First-principles data

We ran DFT-PBE on NiPtV (space group #47) (+3% biaxial strain in the (001) plane) and found that its density of states within about 0.2 eV of the Fermi energy is 0.893 states/eV per atom.

When a two-dimensional crystal of ordered Bi2S1.5Te1.5 (+1.6% biaxial strain in its plane) is calculated with PBE+D3(BJ), the conduction-band effective mass is 0.13 m_0.

When C3Pb4Si (space group #156) (at 6 GPa) is calculated with rev-vdW-DF2, the cell volume per atom is 19 Å³ per atom.

When Fe2Co3Cu3 (space group P4mm) is calculated with DFT-PBE, the E_f is 0.1 eV/atom.

We ran WC on Ru4TaTi (space group #216) and found that its calculated band gap is 0.0 eV.

When ordered Zr0.75Hf0.25O2 (space group #25) (-0.75% uniaxial strain along [100]) is calculated with DFT-PBEsol, the maximum first-shell bond length around hafnium is 2.065 Å and the mean strain normal to the load axis is 0.257 %.

We ran MACE-MPA-0 (machine-learned potential) on Cd2SeSn2Te3 (space group #123) and found that its lowest zone-center optical phonon frequency (negative if imaginary) is -52.56 cm-1.

We ran PET-OMat-S (machine-learned potential) on ordered MgS0.5Se0.5 (space group #46) and found that its cell volume per atom is 25 Å³ per atom.

When NiO6SbV (space group #9) is calculated with SevenNet-l3i5 (machine-learned potential) (remark: not the ground state), the B_0 is 43 GPa.

We ran DFT-r2SCAN on N2TeTh2 (space group #139) and found that its a-axis lattice constant is 4.103 Å, its c-axis length is 13.18 Å, its calculated density is 9.277 g/cm3 and its average nearest-neighbor distance is 2.600 Å. As measured, N2TeTh2 (I4/mmm) has a = 4.094, c = 13.014 Å (X-ray diffraction) and a density of 9.44 g/cm³ (U2N2Sb type, X-ray density, X-ray diffraction).

When ordered AlP0.8As0.2 (space group #160) is calculated with AM05, the cell volume per atom is 21 Å³ per atom.

When Cs2H6InTi (space group #225) is calculated with DFT-r2SCAN, the density of states within about 0.2 eV of the Fermi energy is 0.658 states/eV per atom, the spin polarization near the Fermi level is 100 % and the highest spin magnetic moment among all atomic sites is 0.773 μB.